Calculated properties

delta-Ga₃Ni₅ was studied in DFT-PBEsol, where its mass per unit volume equals 9.129 g/cm³, its average nearest-neighbor distance ⟨d_NN⟩ equals 2.435 Å, its lattice parameter a equals 6.661 Å, its b lattice parameter equals 7.426 Å, its lattice parameter c equals 3.696 Å and its Ni-site bond distance averaged over the first neighbor shell equals 2.606 Å. When it is measured, a = 6.72, b = 7.53, c = 3.77 Å (diffraction, on the paper's own axes). Within DFT (r2SCAN), Sn₄LiKCl₁₀ in I422, No. 97 is found to have a mass per unit volume of 3.372 g/cm³, an average nearest-neighbor distance ⟨d_NN⟩ of 2.706 Å, a lattice parameter a of 7.873 Å, a lattice parameter c of 13.91 Å and a Cl-site bond distance averaged over the first neighbor shell of 2.810 Å. Within DFT (r2SCAN), ordered Nb₀.₇₅Ta₀.₂₅O₂ in Pmmm, No. 47 is found to have a mass per unit volume of 6.901 g/cm³, an average nearest-neighbor distance ⟨d_NN⟩ of 2.006 Å, a lattice parameter a of 2.892 Å, a b lattice parameter of 6.986 Å, a lattice parameter c of 6.999 Å and an avg. NN distance at the Ta site (6 neighbors) of 2.033 Å. Within DFT (r2SCAN), Y3TiSn2N2 in P3m1 is found to have a mass per unit volume of 6.332 g/cm³, an average nearest-neighbor distance ⟨d_NN⟩ of 2.525 Å, a lattice parameter a of 3.430 Å, a lattice parameter c of 14.93 Å and an avg. NN distance at the Y site (3 neighbors) of 2.394 Å. NiPdPt₂Mn₂ in P4mm, No. 99 was studied in DFT-PBEsol, where its mass per unit volume equals 13.44 g/cm³, its average nearest-neighbor distance ⟨d_NN⟩ equals 2.624 Å, its lattice parameter a equals 2.807 Å, its lattice parameter c equals 10.44 Å and its avg. NN distance at the Mn site (12 neighbors) equals 2.710 Å. Within DFT-PBEsol, SnIn₂Br₄ in C2/m, No. 12 is found to have a mass per unit volume of 4.293 g/cm³, an average nearest-neighbor distance ⟨d_NN⟩ of 3.002 Å, a lattice parameter a of 16.25 Å, a b lattice parameter of 4.248 Å, a lattice parameter c of 8.651 Å and a β (conventional cell) of 120.1 °. ZrNiAgSi2 in I-4m2 was studied in DFT (r2SCAN), where its mass per unit volume equals 6.863 g/cm³, its average nearest-neighbor distance ⟨d_NN⟩ equals 2.461 Å, its lattice parameter a equals 3.821 Å, its lattice parameter c equals 10.40 Å and its avg. NN distance at the Ag site (4 neighbors) equals 2.405 Å. ZrTi4Se10 in P-3m1 was studied in r2SCAN+D3(BJ), where its mass per unit volume equals 5.275 g/cm³, its average nearest-neighbor distance ⟨d_NN⟩ equals 2.577 Å, its lattice parameter a equals 3.589 Å and its avg. NN distance at the Se site (3 neighbors) equals 2.577 Å.